Calculations on KSrCO3F (space group P-6m2, hexagonal) (uniaxial [0001] strain of +4.5%, laterally clamped) with r2SCAN yield an E(ε) − E(0) of 9.288 meV per atom and a uniaxial stress σ (positive in tension) of 3.787 GPa.

Calculations on Cd4S3Se (space group P3m1) (-1.5% biaxial strain in the (0001) plane) with PBE (remark: doubtful) yield a mean electronic dielectric constant ε_∞ of 6.624 and a long-wavelength index of refraction (isotropic average) of 2.574. In the lab, CdSe0.25S0.75 (alloy, P63mc) shows a refractive index of 2.32 (film, transmission).

Calculations on FeCoSeTe (space group Pmm2) (-2.25% biaxial strain in the (001) plane) with rev-vdW-DF2 yield a volume per atom of 19.0 Å3/atom.

With PET-OMat-S (machine-learned potential), we obtain for GeSi6C7 (space group I-4m2, tetragonal) an elastic modulus C44 of 220.7 GPa, a Hill-averaged Poisson ratio of 0.162, a Vickers hardness (empirical model) of 26.55 GPa, a longitudinal sound velocity v_l (polycrystalline) of 11.00 km s⁻¹, a transverse elastic wave velocity in the polycrystal of 6.986 km s⁻¹ and a Debye temperature Θ_D from the average sound velocity of 1038 K.